In experiments on PtSe2 (P-3m1), the volume is 20.18 Å³/atom (diffraction). PtSe2 [P-3m1] was studied in PBE+D3, where its V/N equals 19.8 Å³ per atom.
In experiments on Ti5Ge3 (P63/mcm), the volume is 16.06 Å³/atom (diffraction). Ti$_{5}$Ge$_{3}$ [P6$_{3}$/mcm] was studied in HSE06, where its V/N equals 15.8 Å³ per atom.
In the lab, FeTi (Pm-3m) shows a volume of 13.18 Å³/atom (diffraction). B2 FeTi was studied in MACE-MPA-0 (a learned potential that was trained on PBE), at its own relaxed structure and not DFT's, where its V/N equals 12.9 Å³ per atom.
σ-AlTa$_{2}$ was studied in SCAN, where its V/N equals 16.6 Å³ per atom.
When Rb2ZrF6 (P-3m1) is measured, the volume is 17.60 Å³/atom (diffraction). Rb2ZrF6 [P-3m1] was studied in PBEsol, where its V/N equals 17.3 Å³ per atom.
Experiment gives SrCl2 (Fm-3m) a volume of 28.30 Å³/atom (diffraction). Within r2SCAN0, fluorite-type strontium dichloride is found to have a V/N of 28.3 Å³ per atom.
In experiments on CuAg3S2 (I41/amd), the volume is 18.41 Å³/atom (diffraction). Within PBE, jalpaite (CuAg$_{3}$S$_{2}$) is found to have a V/N of 19.3 Å³ per atom.
Experiment gives Gd(NO3)(OH)2 (P21) a volume of 10.11 Å³/atom (296 K, diffraction). Gd(NO3)(OH)2 [P21] was studied in HSEsol, where its V/N equals 9.8 Å³ per atom.
Experimentally, SnMnPd2 (Fm-3m) has a volume of 16.25 Å³/atom (diffraction). Within RPBE, Heusler SnMnPd$_{2}$ is found to have a V/N of 17.1 Å³ per atom.
Measurements on Sn2ZnNa2S6 (Fdd2) find a volume of 25.28 Å³/atom (293 K, diffraction). Within r2SCAN, Sn$_{2}$ZnNa$_{2}$S$_{6}$ [Fdd2] is found to have a V/N of 25.8 Å³ per atom.
When Be3Al2Si6O18 (P6/mcc) is measured, the volume is 11.64 Å³/atom (diffraction). Be$_{3}$Al$_{2}$Si$_{6}$O$_{18}$ (beryllium aluminium silicate) [P6/mcc] was studied in r2SCAN0, where its V/N equals 11.5 Å³ per atom.
CaI2 [P-3m1] was studied in LDA, where its V/N equals 36.9 Å³ per atom.
Experimentally, ZnSb2O6 (P42/mnm) has a volume of 11.19 Å³/atom (diffraction). ordoñezite (zinc antimonate) was studied in SCAN, where its V/N equals 11.3 Å³ per atom.
Experiment gives TlI (Pm-3m) a volume of 36.99 Å³/atom (diffraction). CsCl-type thallous iodide [Pm$\bar{3}$m] was studied in PBEsol, where its V/N equals 35.4 Å³ per atom.
Within r2SCAN, MgEu$_{9}$B$_{20}$O$_{41}$S$_{2}$ [P6$_{3}$/m] is found to have a V/N of 10.2 Å³ per atom.
When AlI3 (P21/c) is measured, the volume is 41.17 Å³/atom (diffraction). Within HSE06+D3, AlI$_{3}$ (aluminum triiodide) [P2$_{1}$/c] is found to have a V/N of 38.7 Å³ per atom.
Experiment gives KBO2 (R-3c) a volume of 14.37 Å³/atom (diffraction). KBO$_{2}$ (potassium metaborate) [R$\bar{3}$c] was studied in BLYP, where its V/N equals 15.5 Å³ per atom.
CsCl-type caesium bromide was studied in rVV10, where its V/N equals 39.1 Å³ per atom.
As measured, CrCl3 (P3212) has a volume of 22.60 Å³/atom (diffraction). CrCl3 [C2/m] was studied in B3LYP (remark: it relaxed far from the starting structure), where its V/N equals 39.3 Å³ per atom.
Experiment gives Sn7Ru3 (Im-3m) a volume of 20.46 Å³/atom (293 K, diffraction). Within revPBE+D3, Sn$_{7}$Ru$_{3}$ [Im$\bar{3}$m] is found to have a V/N of 20.3 Å³ per atom.
Within rVV10, LuCoC2 [Amm2] is found to have a V/N of 11.7 Å³ per atom.
β-trigermanium tetranitride was studied in PBE+D3, where its V/N equals 12.5 Å³ per atom.
As measured, InYBa2Te5 (Cmc21) has a volume of 35.49 Å³/atom (153 K, diffraction). InYBa$_{2}$Te$_{5}$ [Cmc2$_{1}$] was studied in revPBE, where its V/N equals 38.8 Å³ per atom.
In experiments on TmZn (Pm-3m), the volume is 21.70 Å³/atom (diffraction). Within rev-vdW-DF2, TmZn [Pm-3m] is found to have a V/N of 21.2 Å³ per atom.
In the lab, LiZnPO4 (Cc) shows a volume of 11.97 Å³/atom (diffraction). LiZnPO$_{4}$ (lithium zinc orthophosphate) [Cc] was studied in PBEsol, where its V/N equals 12.0 Å³ per atom.
In the lab, Co2Hf (Fd-3m) shows a volume of 13.68 Å³/atom (diffraction). C15 Co$_{2}$Hf was studied in LDA, where its V/N equals 12.5 Å³ per atom.
Experiment gives PbTiO3 (P4mm) a volume of 12.63 Å³/atom (diffraction). Within BEEF-vdW, tetragonal lead titanium oxide is found to have a V/N of 14.3 Å³ per atom.
Experiment gives CoSb2O6 (P42/mnm) a volume of 11.14 Å³/atom (diffraction). Within BEEF-vdW, trirutile cobalt(II) antimonate is found to have a V/N of 11.9 Å³ per atom.
BiCuOSe (bismuth copper selenium oxide) [P4/nmm] was studied in B3LYP, where its V/N equals 18.3 Å³ per atom.
As measured, Sn3HgCs2Se8 (P212121) has a volume of 33.20 Å³/atom (293 K, diffraction). Sn$_{3}$HgCs$_{2}$Se$_{8}$ [P2$_{1}$2$_{1}$2$_{1}$] was studied in LAK, where its V/N equals 36.4 Å³ per atom.
When AuNb3 (Pm-3n) is measured, the volume is 17.56 Å³/atom (diffraction). A15 AuNb$_{3}$ was studied in BEEF-vdW, where its V/N equals 18.1 Å³ per atom.
As measured, ZnErCsSe3 (Cmcm) has a volume of 29.45 Å³/atom (153 K, diffraction). ZnErCsSe$_{3}$ [Cmcm] was studied in revPBE+D3, where its V/N equals 28.9 Å³ per atom.